According to DFT (LDA), Sr2RuGa (R3m) (at 1.5 GPa) has an average volume per atom of 28.9 Å^3/atom.

At the BEEF-vdW level, germanium(II) fluoride (P2₁2₁2₁, no. 19) (remark: doubtful: it relaxed to a cell whose proportions differ from the given one's by over 8%) shows an average volume per atom of 18.8 Å^3/atom. In the lab, it shows a volume of 16.73 Å³/atom (diffraction).

According to MS-B86bl, Hf₂ZrIr₆Pt₃ (C2/m, no. 12) (+0.75% (001) biaxial strain) has an average volume per atom of 15.5 Å^3/atom.

According to DFT (r2SCAN), Ag3Al (Pmm2) has an average volume per atom of 16.7 Å^3/atom.

According to DFT (r2SCAN), BaInP (P3m1, no. 156) has an average volume per atom of 31.5 Å^3/atom.

At the PET-OMAD-S (machine-learned potential) level, Cd₂SnS₂Te (P3m1, no. 156) shows an average volume per atom of 30.4 Å^3/atom.

According to DFT (r2SCAN), HgSnSbBi (R3m, no. 160) has an average volume per atom of 37.1 Å^3/atom.

According to DFT (PBEsol), SrLaAgIn (F4̄3m, no. 216) has an average volume per atom of 29.0 Å^3/atom.

According to DFT (PBEsol), Cs₃RbH₄Se₄ (P1, no. 1) has an average volume per atom of 31.4 Å^3/atom.

According to MACE-MPA-0 (machine-learned potential), SrNiSnGe2 (I4mm) has an average volume per atom of 21.6 Å^3/atom.

According to SevenNet-l3i5 (machine-learned potential), ZrTa3C4 (I4/mmm) has an average volume per atom of 11.7 Å^3/atom.

At the DFT (r2SCAN) level, In4AlN5 (R3m) shows an average volume per atom of 14.5 Å^3/atom.

At the DFT (PBEsol) level, Al3P2Sb (I-4m2) (+1% uniaxial strain along [001]) shows an average volume per atom of 23.2 Å^3/atom.

According to hybrid DFT (HSE06), BaSrBi₁₀ (C2/m, no. 12) has an average volume per atom of 34.1 Å^3/atom.

At the DFT (r2SCAN) level, Sn₂SeS₃ (R3̄m, no. 166) shows an average volume per atom of 24.6 Å^3/atom.

According to GFN1-xTB (tight binding), InGa6P7 (Imm2) has an average volume per atom of 22.8 Å^3/atom.

At the DFT (PBEsol) level, Ag₂ZnSiSTe₃ (Cm, no. 8) shows an average volume per atom of 26.5 Å^3/atom.

According to DFT (PBEsol), zinc aluminate spinel (Fd3̄m, no. 227) (uniaxial strain ε = -2.25% along [111]) has an average volume per atom of 9.3 Å^3/atom. Experiment gives unstrained ZnAl2O4 (Fd-3m) a volume of 9.44 Å³/atom (diffraction).

At the rVV10 level, Mg2Al2Te4Se (P-3m1) (-1% uniaxial strain along [1-100]) shows an average volume per atom of 29.3 Å^3/atom.

At the GFN1-xTB (tight binding) level, B₃N₂P (I4̄m2, no. 119) shows an average volume per atom of 7.8 Å^3/atom.

According to DFT (PBEsol), BaMgAg (I4/mmm, no. 139) has an average volume per atom of 30.2 Å^3/atom.

At the SevenNet-0+D3(BJ) (machine-learned potential) level, LiAlS2O8 (C2/m) shows an average volume per atom of 10.5 Å^3/atom.

According to vdW-DF2, body-centered cubic columbium (uniaxial strain ε = +1.5% along [001]) has an average volume per atom of 19.3 Å^3/atom. In experiments on unstrained Nb (Im-3m), the volume is 18.07 Å³/atom (diffraction).

At the r2SCAN+SOC level, Sn₂Bi₂Te₂S₃ (Cm, no. 8) shows an average volume per atom of 31.2 Å^3/atom.